DFT results

crystal, symmetry, functional, remark, calculated band gap [eV], measured
Pb2Tb2O7 (lead terbium oxide), "Fd-3m, #227", HSE, 4f levels left out, 2.32, -
SrAgO2 (strontium silver oxide), "C2/m, #12", HSE, -, 1.54, -
Ag3CuS2 (silver copper sulfide), "I4_1/a, #88", DD-RSH-CAM with spin-orbit coupling, -, 2.06, "Ag3CuS2 (tetragonal, I41/amd): band gap = 1.05 eV (298 K, direct, approximate value)"
Pb7MgSn8Te16 (lead magnesium tin telluride), "Cm, #8", HSEsol, -, 0.28, -
Sm3GaO6 (samarium gallium oxide), "Cmc2_1, #36", HSE, 4f levels left out, 5.31, -
Ge(TeO3)2, P21/c, HSE, -, 5.38, -
BaRu2Ga2B (barium ruthenium gallium boride), "P4/mmm, #123", r²SCAN, -, 0.00, -
gudmundite (FeSbS), -, G0W0 with spin-orbit coupling, -, 0.92, -
Pr2ScNbO7 (praseodymium scandium niobium oxide), "Imma, #74", HSE, 4f levels left out, 4.31, -
BaLa2O4 (barium lanthanum oxide), "Pnma, #62", HSE, -, 4.54, -
Gd2OSe2, "Pnma, #62", HSE, -, 2.50, -
skippenite (Bi2TeSe2), "R-3m, #166", HSE, without spin-orbit coupling, 1.05, "Bi2TeSe2 (alloy, R-3m): band gap = 0.25 eV (ARPES at 10-80 K)"